r2SCAN gives LaPt2Cu (Cmmm) a cell volume per atom of 18 Å³/atom. PET-MAD-S 1.6 (machine-learned potential) predicts that LaLuNSeF (C2/m) has a Debye temperature from elastic wave velocities of 257.5 K. PET-OMAD-S (machine-learned potential) predicts that KH2N (Cm) has a cell volume per atom of 13 Å³/atom. In experiments on KH2N (P21/m), the volume is 13.86 Å³/atom (diffraction). r2SCAN+D3(BJ) predicts that Ba2SrO3 (Cmcm) has a formation energy of -2.8 eV per atom. HSE06 gives HfTiMnRh (P4mm) an electronic DOS in a window of about ±0.2 eV centered on the Fermi energy of 0.187 states/eV per atom, a mean Fermi velocity ⟨vF⟩ of 4.464 10⁵ m/s, a G_Hill of 103.5 GPa, a Hill-averaged Young's modulus of 263.7 GPa, a single-crystal elastic constant C11 of 360.6 GPa and a single-crystal elastic constant C12 of 111.2 GPa. PBEsol gives Al2Si2SO5 (Cm) an average high-frequency dielectric constant of 3.941 and a long-wavelength refractive index n∞ averaged over polarisation directions of 1.985. PBEsol predicts that Ir2Si3 (P-3m1) has an electronic DOS in a window of about ±0.2 eV centered on the Fermi energy of 0.230 states/eV per atom, a G_Hill of 65.92 GPa, a Hill-averaged Young's modulus of 180.0 GPa, a single-crystal elastic constant C11 of 304.2 GPa, a single-crystal elastic constant C12 of 194.4 GPa and a single-crystal elastic constant C13 of 170.5 GPa. PET-OMAD-S (machine-learned potential) gives In2AlBP4 (Amm2) a formation energy of -0.1 eV per atom. r2SCAN gives SrH2PbO2BrCl (Cm) (under uniaxial strain of +3% in the [100] direction) a lowest optical phonon frequency at Γ (imaginary shown as negative) of 47.29 cm-1, an average high-frequency dielectric constant of 3.491 and a long-wavelength refractive index n∞ averaged over polarisation directions of 1.868. PBEsol predicts that HgZnSe2 (Pna2_1) has a formation energy of -0.4 eV per atom. r2SCAN predicts that BaCa4O5 (C2/m) has a hole eff. mass (directional harmonic avg.) of 1.071 m₀ and a frequency of the highest optical mode at Γ in the computed cell of 480.9 cm-1. HISS predicts that TiTaCu (P4/nmm) has an electronic DOS in a window of about ±0.2 eV centered on the Fermi energy of 0.780 states/eV per atom.